Calculated properties

Formula; Space group; Case; Theory; Remark; Top optical phonon [cm-1]; observed
potassium arsenide (K3As); P6_3/mmc, #194; -; DFT-PBEsol; without LO-TO splitting; 140; -
copper oxide (Cu2O); Pn-3m, #224; at 5 GPa; DFT-PBEsol; without LO-TO splitting; 693; Cu2O (cuprite, Pn-3m) at ambient pressure: highest zone-centre phonon = 605 cm⁻¹ (single crystal, infrared reflectance with Kramers-Kronig transformation)
TaZr2C2N; P3m1, #156; -; DFT-PBEsol; without LO-TO splitting; 607; -
hexagonal NbB2; -; -2% uniaxial strain along [11-20]; DFT-PBEsol; without LO-TO splitting; 858; -
zirconium tungsten nitride (ZrW3N4); Pm-3m, #221; -; DFT-r2SCAN; without LO-TO splitting; 503; -
cadmium mercury sulfide (CdHgS2); P-4m2, #115; -; DFT-PBEsol; without LO-TO splitting; 279; -
intermetallic AuPd2In; P-3m1, #164; -; DFT-PBEsol; without LO-TO splitting; 219; -
CaC2-I; -; -; DFT-PBEsol; without LO-TO splitting; 1862; highest zone-centre phonon = 1864 cm⁻¹ (powder, Raman at room temperature)
B1 PbSe; -; at 2 GPa; DFT-PBEsol; without LO-TO splitting; 68; PbSe (Fm-3m) at ambient pressure: zone-centre TO phonon = 5.4 meV (far-infrared reflection)
intermetallic Ir2RhPt; P4mm, #99; -; DFT-r2SCAN; without LO-TO splitting; 216; -
intermetallic TiCoBi; F-43m, #216; -; DFT-PBEsol; without LO-TO splitting; 241; -
intermetallic Li2PdAl; F-43m, #216; -; DFT-PBEsol; without LO-TO splitting; 439; -
sodium indium sulfide (NaInS2); R-3m, #166; -; DFT-PBEsol; without LO-TO splitting; 284; NaInS2 (rhombohedral layered, R-3m): highest zone-centre phonon = 293 cm⁻¹ (film, 300 K, Raman)
alpha-Sn; Fd-3m; at 2 GPa; GFN1-xTB (tight binding); without LO-TO splitting; 221; Sn (alpha-Sn, diamond structure, Fd-3m): highest zone-centre phonon = 197 cm⁻¹ (film, Raman spectroscopy)
antiperovskite Sc3BPb; -; -; DFT-PBEsol; without LO-TO splitting; 485; -
intermetallic RuPtAgGa; F-43m, #216; -; DFT-r2SCAN; without LO-TO splitting; 210; -
InBP2; R-3m; -; DFT-PBEsol; without LO-TO splitting; 403; -
vacancy-ordered double perovskite Cs2TiCl6; -; +0.8% biaxial strain in the (001) plane; DFT-PBEsol; without LO-TO splitting; 328; -
zinc-blende AlP; F-43m; +1.5% biaxial strain in the (001) plane; DFT-PBEsol; without LO-TO splitting; 430; unstrained AlP (zincblende, F-43m): zone-centre TO phonon = 54.5 meV
MoTiGe2Si2; F222, #22; -; DFT-r2SCAN; without LO-TO splitting; 375; -
beryllium mercury sulfide (BeHgS2); P-4m2, #115; -; PET-OMAD-S (machine-learned potential); without LO-TO splitting; 531; -
hexagonal LiO; P6_3/mmc, #194; -1.5% biaxial strain in the (11-20) plane; DFT-PBEsol; without LO-TO splitting; 838; unstrained LiO (P63/mmc): highest zone-centre phonon = 788 cm⁻¹ (powder, Raman)
CdMgSSe; P3m1; -; DFT-PBEsol; without LO-TO splitting; 331; -
GaBNAs; P-6m2, #187; -; PBE+D3(BJ); without LO-TO splitting; 910; -
barium gallium tin hydride (BaGaSnH); P3m1, #156; -; MACE-MPA-0 (machine-learned potential); without LO-TO splitting; 1122; -
intermetallic TiWRuAg; P4mm, #99; -; MACE-MPA-0 (machine-learned potential); "doubtful: it relaxed to a cell whose proportions differ from the given one's by over 8%; without LO-TO splitting"; 207; -
MgGeO3 ilmenite; -; at 12 GPa; DFT-PBEsol; without LO-TO splitting; 744; MgGeO3 (R-3) at ambient pressure: highest zone-centre phonon = 719 cm⁻¹ (powder, 293 K, Raman spectroscopy)
tantalum phosphide (TaP); I4_1md, #109; -; DFT-PBEsol; without LO-TO splitting; 409; highest zone-centre phonon = 411 cm⁻¹ (single crystal, Raman at room temperature)
CdZn2SSe2; I-4m2, #119; -; DFT-PBEsol; without LO-TO splitting; 284; -
CaCP2; R-3m, #166; -; DFT-PBEsol; without LO-TO splitting; 1283; -
Ru; -; -; DFT (LDA); without LO-TO splitting; 273; -
ZnGeN2; R-3m, #166; -1.2% biaxial strain in the (0001) plane; DFT-PBE; without LO-TO splitting; 612; unstrained ZnGeN2 (Pna21): highest zone-centre phonon = 785.9 cm⁻¹ (single crystal, polarized micro-Raman)